Calculated properties

## bismuth cadmium titanium oxide (Bi2CdTiO6) in R3
HSE06 with spin-orbit coupling results
spin splitting at the conduction edge in HSE06: 383 meV
band gap with spin-orbit coupling in HSE06: 3.53 eV
spin splitting at the valence edge in HSE06: 25 meV
excess of the least direct gap over the band gap with spin-orbit coupling in HSE06: 0.08 eV
valley splitting of the valence edge in HSE06: 25 meV

## MgCdSi2As4 in I-4
hybrid DFT (HSE06) results
calculated least direct gap: 1.87 eV

## sodium cadmium oxide (Na2CdO2) in I4/mmm
DFT (r2SCAN) results
electronic permittivity by r2SCAN: 3.59

## lithium nickel fluoride (Li3NiF4) in I4/mmm
r2SCAN+U results
density: 3.46 g/cm³
energy above competing phases: 260 meV/atom

## SrPdH2F in P4/mmm
DFT (r2SCAN) results
density: 5.46 g/cm³
energy above competing phases: 248 meV/atom
cohesive energy: 3.63 eV/atom
states at Fermi level: 0.09 per eV per atom

## perovskite sodium antimonate in Pnma
DFT (r2SCAN) results
net magnetic moment: 0.00 μB/atom

## lead cadmium oxide (PbCd2O4) in Pbam
DFT (r2SCAN) results
formation energy: -1.18 eV/atom

## BiSbO2I2 in P4mm
r2SCAN+rVV10 results
volume: 23.8 Å³/atom

## Rb4OF2 in Cmmm
DFT (r2SCAN) results
volume: 26.8 Å³/atom

## ThFe2SiC in Cmcm
DFT (r2SCAN) results
density: 8.65 g/cm³
energy above competing phases: -18 meV/atom
cohesive energy: 5.92 eV/atom
states at Fermi level: 0.45 per eV per atom

## K4P3H7 in R3
DFT (r2SCAN) results
volume: 22.4 Å³/atom

## cesium gallium oxide (CsGaO2) in I-42d
DFT (r2SCAN) results
static dielectric constant: 11.1

## herzenbergite (tin monosulfide)
r2SCAN+rVV10 results
hole mass in the heaviest direction: 3.65 mₑ
holes' distance to the next band at their edge: 0.21 eV
electrons' least distance to the next band, among the states near their edge: 0.72 eV
holes' least distance to the next band, among the states near their edge: 0.00 eV
electron mass in the lightest direction within the layers: 0.18 mₑ
ratio of the heaviest to the lightest electron mass within the layers: 1.3
measured: hole mass = 0.95 m_e (orthorhombic, density-of-states)

## thorium technetium silicide (ThTc2Si2) in I4/mmm
DFT (r2SCAN) results
energy above competing phases: -1 meV/atom
states at Fermi level: 0.91 per eV per atom

## rhenium gallium germanide (Re2Ga3Ge) in P4mm
DFT-PBE results
density: 12.19 g/cm³
energy above competing phases: 103 meV/atom
cohesive energy: 4.51 eV/atom
states at Fermi level: 0.82 per eV per atom

## HfMoSi in F-43m
DFT-PBE results
density: 8.59 g/cm³
energy above competing phases: 1065 meV/atom
cohesive energy: 5.39 eV/atom
states at Fermi level: 0.68 per eV per atom

## CuBO2 in Cc
hybrid DFT (HSE06) results
remark: without LO-TO splitting
highest zone-center phonon frequency: 1407 cm-1

## intermetallic NbZnAl2 in I-4m2
DFT (r2SCAN) results
formation energy: -0.31 eV/atom

## Mg2Si (magnesium silicide) in P-62m
DFT (r2SCAN) results
formation energy: -0.11 eV/atom
measured: Mg2Si (Fm-3m): formation enthalpy = -67 kJ/mol, or -0.23 eV/atom

## cesium bismuth rhenium oxide (Cs2BiReO6) in P-1
r2SCAN, of the electrons alone, at long wavelengths results
refractive index: 1.733
birefringence: 0.100

## Zr3Nb2Si3C in P63/mcm
DFT (r2SCAN) results
formation energy: -0.94 eV/atom

## Hg(IO3)2 in P21/c
r2SCAN+rVV10 results
density: 6.67 g/cm³
energy above competing phases: 15 meV/atom
cohesive energy: 2.69 eV/atom

## NiPS4 in P42/mcm
DFT (r2SCAN) results
calculated band gap: 0.25 eV

## NbAsO4 in C2/c
r2SCAN, of the electrons alone, at long wavelengths results
refractive index: 2.380
birefringence: 0.426

## PbPtF6 in R-3m, temperature: 600, doping: 21
a relaxation time of 10 fs in r2SCAN with spin-orbit coupling results
peak power factor with electrons at 600 K for 10 fs: 15.2 μW/(cm K²)
peak power factor with holes at 600 K for 10 fs: 20.0 μW/(cm K²)

## TlBC4N4 in I-4m2
DFT (r2SCAN) results
formation energy: 0.23 eV/atom

## ZnIn2GeO6 in R3
hybrid DFT (HSE06) results
net magnetic moment: 0.00 μB/atom

## Na3Li2Ir3N3 in P-62m
DFT (r2SCAN) results
calculated band gap: 0.00 eV

## Sn2OF2 in C2/m
r2SCAN with independent particles and HSE06's gap, at 589 nm results
birefringence at 589 nm, if that lies below the direct gap: 0.211
refractive index at 589 nm, if that lies below the direct gap: 2.15

## potassium mercury fluoride (K2HgF2) in I4/mmm
hybrid DFT (HSE06) results
calculated band gap: 1.27 eV

## LaScSiH in I4/mmm
DFT (r2SCAN) results
net magnetic moment: 0.00 μB/atom

## AgReO4 (silver perrhenate) in Pnma
r2SCAN+rVV10 results
volume: 14.5 Å³/atom
measured: AgReO4 (I41/a): volume = 14.18 Å³/atom (297 K, diffraction)